We ran hybrid DFT (HSE06) on Te5Se(100) (C2, no. 5) (5.9 Å thick layer) and found that its computed energy gap is 0.63 eV.
We ran DFT (LDA) on a freestanding sheet of gallium selenide (P-6m2, no. 187) (1L) and found that its ionization potential is 6.06 eV. When GaSe (P-6m2) is measured, the ionisation energy is 5.4 eV (ultraviolet photoemission in ultrahigh vacuum).
When Cu2Zn(001) (Cmcm, no. 63) (7.4 Å thick layer) is calculated with DFT-PBEsol, the surface energy per unit area is 1.59 J m-2.
When a freestanding sheet of W2Se3S is calculated with DFT-PBEsol (remark: doubtful), the ionization potential is 5.12 eV.
We ran DFT (r2SCAN) on Ga6P3Sb2As (P1, no. 1) and found that its a-axis lattice constant is 5.699 Å, its lattice parameter b is 6.998 Å and its c-axis lattice parameter is 8.100 Å.
When Pt_Ni in epsilon-FeSi-type nickel monosilicide (on 1 of 16 sublattice sites) is calculated with DFT-PBEsol, the electronic density of states near the Fermi level (within about 0.4 eV) is 0.369 states/eV per atom.
We ran DFT-PBE on NdMn6Si6 (P6/mmm) (remark: doubtful) and found that its enthalpy of formation is -0.40 eV/atom.
When pyrite-type silicon diphosphide(001) (5.7 Å thick layer) is calculated with optB86b-vdW (remark: doubtful), the electron work function is 4.84 eV.
When indium bismuthide(10-10) (P63/mmc, no. 194) (3.6 Å thick layer) is calculated with DFT-PBEsol, the mean distance to the closest neighbouring atom is 3.024 Å, the film thickness measured between the outermost atomic centers is 1.931 Å and the min. internuclear distance is 3.024 Å.
When rutile vanadium dioxide(001) (P42/mnm, no. 136) (8.2 Å thick layer) is calculated with PW91, the electronic density of states near the Fermi level (within about 0.2 eV) is 0.496 states/eV per atom.
When In3GaAlP5 (R3m, no. 160) is calculated with LAK (remark: doubtful: it includes the strain energy of another functional's geometry), the enthalpy of formation is -0.51 eV/atom.
We ran DFT (LDA) on a freestanding sheet of 2H-vanadium disulfide (1L) and found that its electronic density of states near the Fermi level (within about 0.2 eV) is 0.918 states/eV per atom and its maximum local spin moment is 0.001 μB.